First-principles data

CrPd8 (space group I4/mmm, #139) | DFT-r2SCAN (remark: not the ground state) | lattice parameter a: 8.272 Å | c-axis lattice parameter: 3.895 Å | mass density: 11.26 g/cc | mean NN distance: 2.731 Å | minimum nearest-neighbour distance: 2.726 Å
SiC2N4 (space group Pn-3m, #224), C-site Ga, 1 in 16 | DFT-r2SCAN | lattice parameter a: 6.612 Å | average distance from the dopant site to its 2 nearest neighbors: 1.682 Å | ΔV_atom/V_atom: -1.402 %
SrP4 (space group P-1, #2), Sr-site K, 1 in 6 | DFT-r2SCAN | lattice parameter a: 5.303 Å | unit-cell edge length b: 6.165 Å | c-axis lattice parameter: 7.913 Å | average distance from the dopant site to its 6 nearest neighbors: 3.190 Å | ΔV_atom/V_atom: 0.586 %
SrN6 (space group Fddd, #70) | DFT-r2SCAN | lattice parameter a: 6.108 Å | unit-cell edge length b: 11.57 Å | c-axis lattice parameter: 11.81 Å [experiment: a = 6.12, b = 11.546, c = 11.826 Å (single crystal, single-crystal X-ray diffraction, on the paper's own axes)]